First-principles data

At the revPBE level, Na2LiSbO4 (space group P-6m2) shows an enthalpy of formation of -1.17 eV atom⁻¹.
At the PBEsol level, an isolated sheet of HfSnSe4 (biaxial in-plane strain ε = -1%) shows a workfunction of 5.68 eV.
According to PBEsol, monoclinic ordered Si1.5Ge0.5C (space group Cc) (+2.4% (001) biaxial strain) has a strain-induced change in total energy of 17.34 meV atom⁻¹ and a mean in-plane normal stress in the tension-positive convention of 8.702 GPa.
At the PBE level, tetragonal Sr4WFe3O12 (space group P4/mmm) shows a DOS near E_F (about ±0.4 eV) of 0.273 states/eV per atom, a spin polarization near the Fermi level of -35.37 % and a max. atomic spin moment m_s of 3.379 Bohr magnetons.
At the r2SCAN level, tetragonal ordered InP0.2As0.8 (space group I-4m2) (ε_[110] = +3%, uniaxial) shows a strain-induced change in total energy of 4.272 meV atom⁻¹ and a uniaxial stress (tension positive) of 1.698 GPa.
According to PBE, rock-salt zinc oxide (+3% shear, axes [110] and [001]) has a mean nearest-neighbor separation of 2.169 Å, a min. O–1NN distance of 2.169 Å and a distance from oxygen to the furthest atom in its first coordination sphere of 2.169 Å.
According to LDA, tetragonal InAl2Sb3 (space group I-4m2) (remark: without LO-TO splitting) has a maximum zone-center phonon frequency (no LO-TO splitting) of 332 cm-1.
At the HSE06@PBE level, monoclinic MgZn2O3 (space group Cm) (-1% (010) biaxial strain) shows a calculated minimum direct band gap of 3.169 eV. Experimentally, MgZn2O3 (alloy, P63mc) has a band gap of 3.99 eV (film, optical transmission).
According to PET-MAD-S 1.6+D3(BJ) (machine-learned potential), Mo2SSe2Te (space group P3m1) (-0.75% biaxial strain in the (0001) plane) has a strain-induced change in total energy of 1.357 meV atom⁻¹ and a mean in-plane normal stress in the tension-positive convention of -1.372 GPa.
At the r2SCAN level, a sheet of Sn2BiPCl2 (remark: doubtful) shows an EA of 4.09 eV.
At the PET-MAD-S 1.6 (machine-learned potential) level, CuZr (space group Cmcm) shows an enthalpy of formation of -0.14 eV atom⁻¹.
At the r2SCAN level, tetragonal SnZn3O4 (space group P4/mmm) shows an enthalpy of formation of -1.16 eV atom⁻¹.
According to HSE06, MnBiTe3 (space group C2/m) has a max. atomic spin moment m_s of 3.863 Bohr magnetons.
At the r2SCAN level, Hf2Cd (space group I4/mmm) shows a DOS near E_F (about ±0.2 eV) of 0.613 states/eV per atom and an average electron speed at the Fermi level of 3.419 10⁵ m/s.
According to PW91, KMgAs (space group P4/nmm) (-1.5% biaxial strain in the (100) plane) has a strain-induced change in total energy of 2.300 meV atom⁻¹ and a mean in-plane normal stress in the tension-positive convention of -0.987 GPa.
At the PBE level, tetragonal Hf4SnGeSi2O16 (space group P-4m2) (+1.5% (001) biaxial strain, out-of-plane dimension fixed) shows a CBM effective mass of 0.68 m0.